Al2Pt2CoLa (Cccm) / PBEsol (remark: doubtful) / density of states within about 0.4 eV of the Fermi energy 0.506 states/eV per atom
Y3Sc4N7 (Immm) / r2SCAN / ΔE_f -2.04 eV/atom
In2CN2O2 (P63/mmc) / HSE06 / calculated minimum vertical band gap 3.404 eV
WC-type MoP, uniaxial strain ε = +0.8% along [1-100] / r2SCAN / lowest zone-center optical phonon frequency (negative if imaginary) 395.4 cm⁻¹
Zn2LaBaSi2 (P-3m1), ε_biax = -1% in the (0001) plane / r2SCAN / lowest zone-center optical phonon frequency (negative if imaginary) 74.13 cm⁻¹
TiNb4CN4 (P-6m2) / PBEsol / lowest zone-center optical phonon frequency (negative if imaginary) 95.54 cm⁻¹ / ab-plane electron-phonon resistivity at 300 K 16.15 uOhm cm / phonon-induced electrical resistivity in the c direction at 300 K 306.4 uOhm cm / EPC constant λ 0.279 / average distance an electron travels between collisions at 300 K 7.190 nm
GeGaSbSe (P3m1) / BEEF-vdW / ΔE_f -0.24 eV/atom
ZnCs2Si (Cmcm) / SevenNet-l3i5 (machine-learned potential) / bulk modulus B 13 GPa
CoPdAg2In (P3m1), +2.4% biaxial strain in the (0001) plane / MACE-MPA-0 (machine-learned potential) / average volume per atom 19.2 Å³ per atom
Zn4S2SeTe (P4mm) / r2SCAN / average volume per atom 20.0 Å³ per atom
Heusler AlCo2Nb (Fm-3m), applied [001]–[110] shear of +4.5% / HSE06 / density of states within about 0.2 eV of the Fermi energy 0.234 states/eV per atom / degree of spin polarisation around E_F 8.96 % / maximum atom-resolved spin moment 1.449 Bohr magnetons / E_strained − E_unstrained 11.59 meV per atom / tangential stress 6.347 GPa [measured: unstrained AlCo2Nb (Fm-3m): ordered moment 0.67 μB (for Co)]
Zn2Ag2Cd4SrBa (Amm2) / MACE-MPA-0 (machine-learned potential) / polycrystalline transverse sound velocity 1.429 km/s / θ_D from elastic constants 161.5 K
Cu2RuV (P4/mmm) / HSE06 / average volume per atom 12.4 Å³ per atom
Sn5SSe3Te (R3m), +1.5% uniaxial strain along [0001], other dimensions held / r2SCAN (remark: doubtful: a control may not isolate what it is meant to, or may not be quite as described) / lowest zone-center optical phonon frequency (negative if imaginary) 29.38 cm⁻¹
SnZr (Cmcm) / r2SCAN (remark: without LO-TO splitting) / highest-frequency Γ mode without LO–TO splitting 213 cm⁻¹
OsRbF6 (R-3m), lattice fixed to that of CsOsF6 / SevenNet-l3i5 (machine-learned potential) (remark: without LO-TO splitting) / highest-frequency Γ mode without LO–TO splitting 637 cm⁻¹